DFT results

With LDA, we obtain for wurtzite BP (P63mc) a computed smallest direct gap of 2.728 eV. In the lab, BP (F-43m) shows a smallest direct gap of 4.25 eV (film, photo- and electroreflectance).